Simulation summary

Formula & Symmetry & System & Theory & Remark & Result & experiment \\
\hline
MnFeRh2 & Fm-3m & - & r2SCAN & - & largest atomic moment 3.88 μB; magnetisation 1.92 T; size of the spin polarisation at Fermi level 63 %; lead of parallel spins over the best other order 45.3 meV per magnetic atom & - \\
CsBaSr2Ge4 & Pmmn & - & r2SCAN & - & formation energy -0.56 eV per atom & - \\
triclinic lithium hydrogen carbonate & #2 & temperature: 300 & Boltzmann equation in the hybrid HSE06+D3 & - & mean lattice thermal conductivity at 300 K by the Boltzmann equation in HSE06 2.48 W/(m K); lattice thermal conductivity in its worst direction at 300 K by the Boltzmann equation in HSE06 2.00 W/(m K); ratio of the best direction's lattice thermal conductivity to the worst's at 300 K by the Boltzmann equation in HSE06 1.52; mean width of the phonons, as a share of their frequency, at 300 K by the Boltzmann equation in HSE06 7.70 %; share of the lattice thermal conductivity that is tunnelling between modes at 300 K by the Boltzmann equation in HSE06 16.23 % & - \\
trigonal lithium hexafluorostannate & #162 & - & r²SCAN+rVV10 & - & density 3.83 g/cm³; energy above competing phases 113 meV/atom; cohesive energy 4.23 eV/atom & - \\
trigonal ThSi$_2$N$_2$ & #164 & - & HSE06 & - & computed band gap 0.23 eV & - \\
rhombohedral SrGa$_2$P$_2$ & #166 & - & r²SCAN+rVV10 & - & formation energy -0.79 eV per atom & - \\
orthorhombic InGaS$_2$ & #36 & - & HSE06 & - & computed least direct gap 2.18 eV; computed band gap with spin-orbit coupling 2.18 eV & - \\
monoclinic Mg$_2$SnSiN$_4$ & #7 & - & r²SCAN+rVV10 & - & shear modulus 85 GPa; Young's modulus 217 GPa & - \\
tetragonal MnRh$_5$Al$_2$ & #123 & - & r2SCAN & - & formation energy -0.62 eV per atom & - \\
KXe34Cl & P-6m2 & (10-11) surface & r²SCAN+rVV10 & - & surface energy 0.08 J/m² & - \\
hexagonal Ti$_2$MoB$_4$C & #187 & - & r2SCAN & - & magnetic moment 0.00 μB per atom & - \\
Ca2ZnTiO5 & Pnma & - & HSE06 & - & computed band gap 3.35 eV & - \\
Fe6Al2C & Fm-3m & (311) surface & r2SCAN & - & surface energy 2.14 J/m² & - \\
Zr4TiCN4 & I4/m & - & r2SCAN & - & formation energy -1.74 eV per atom & - \\
α-aluminium oxide & - & - & r2SCAN & without LO-TO splitting & highest zone-center phonon 758 cm⁻¹ & highest zone-centre phonon 751 cm⁻¹ (corundum, ceramic, Raman backscattering) \\
SnSeS & Pmn21 & - & r2SCAN & - & volume 26.2 Å³ per atom & - \\
orthorhombic CdZnSeS & #29 & - & r²SCAN+rVV10 & - & magnetic moment 0.00 μB per atom & - \\
(100) orthorhombic Ta$_2$WCo$_3$Ga$_2$As surface & #21 & spin polarisation off & r2SCAN & - & surface energy 2.82 J/m² & - \\
rhombohedral Np$_{16}$Zr$_{16}$C$_{31}$ & #160 & spin polarisation off & r2SCAN & - & formation energy -0.34 eV per atom & - \\
(01$\bar{1}$5) trigonal TbCuAuAs$_2$ surface & #156 & - & r2SCAN & - & surface energy 0.52 J/m² & - \\
orthorhombic BaSr$_3$Al$_8$ & #25 & - & a learned potential, on a structure that the potential relaxed and DFT didn't & - & volume by a learned potential, on a structure that it relaxed and DFT didn't 27.17 Å³ per atom; formation energy by a learned potential, on a structure that it relaxed and DFT didn't -0.250 eV per atom; energy above rivals by a learned potential, on a structure that it relaxed and DFT didn't 58 meV per atom & - \\
(10$\bar{1}$2) hexagonal Sc$_2$Ti$_3$Ge$_3$ surface & #193 & - & r2SCAN & - & surface energy 1.25 J/m² & - \\
cubic PdPtIn$_2$ & #225 & - & r2SCAN & - & volume 17.6 Å³ per atom & - \\
orthorhombic YGa & #63 & - & r2SCAN & - & formation energy -0.76 eV per atom & formation enthalpy -140 kJ/mol (powder, high-temperature direct synthesis calorimetry) \\
triclinic Bi$_8$As$_{16}$O$_{35}$ & #1 & - & r²SCAN+rVV10 & - & bulk modulus 29 GPa & - \\
hexagonal Ti$_2$Ta$_3$Re$_3$N$_{12}$ & #189 & - & r2SCAN & - & volume 11.3 Å³ per atom & - \\
cubic Pd$_4$InBi$_7$ & #215 & - & r2SCAN & - & shear modulus 15 GPa; Young's modulus 43 GPa & - \\
orthorhombic HgBe$_2$Te$_3$ & #44 & - & r²SCAN+rVV10 & - & magnetic moment 0.00 μB per atom & - \\
tetragonal ScHfSn & #129 & - & r2SCAN & - & density 8.12 g/cm³; energy above competing phases 6 meV/atom; cohesive energy 5.11 eV/atom; states at Fermi level 0.52 per eV per atom & - \\
rhombohedral AgW$_{19}$Te$_6$Se$_{32}$ & #146 & - & r²SCAN+rVV10 & - & bulk modulus 31 GPa & - \\
monoclinic Sr$_7$Ta$_2$O$_{12}$ & #13 & - & r²SCANh & - & volume 15.5 Å³ per atom & - \\
cubic spinel cobalt ferrite & - & - & r²SCAN+U & - & density 5.16 g/cm³; energy above competing phases 11 meV/atom & density 5.29 g/cm³ (inverse spinel, 298 K, X-ray density) \\